zinc-blende cadmium sulfide (space group F4̄3m) | PBE | calculated direct band gap: 1.002 eV [measured: band gap = 2.42 eV (sphalerite, 298 K)]
CdZn2S3 (space group P3m1), +2.4% biaxial strain in the (0001) plane | GW (G0W0@PBEsol) | calculated direct band gap: 2.145 eV
LiBiO3 (space group R3c) | PBEsol | calculated direct band gap: 0.912 eV [measured: LiBiO3 (Pccn): optical gap = 1.7 eV (diffuse reflectance)]
ordered Ga₀.₇₅In₀.₂₅P (space group P3m1) | PBE+D3(BJ) | calculated direct band gap: 0.896 eV
HfZr₂GeO₈ (space group P4̄m2) | HSE06@PBE | calculated direct band gap: 2.246 eV
Cu3PSe4 (space group Pmn21), -1% biaxial strain in the (100) plane | PBEsol (remark: doubtful: the gap is so narrow that the bands may be crossed or inverted) | calculated direct band gap: 0.044 eV [measured: unstrained Cu3PSe4 (Pmn21): band gap = 1.35 eV (optical band gap)]
CuPt-ordered GaAlAs2 (space group R3m), +1.5% uniaxial strain along [0001], other dimensions held | PBEsol0 (remark: doubtful: the k-mesh, or the interpolation on it, may be too coarse) | calculated direct band gap: 2.197 eV
Ta₃VO₁₀ (space group Pm), on the lattice of Ta3NbO10 | PBEsol | calculated direct band gap: 1.140 eV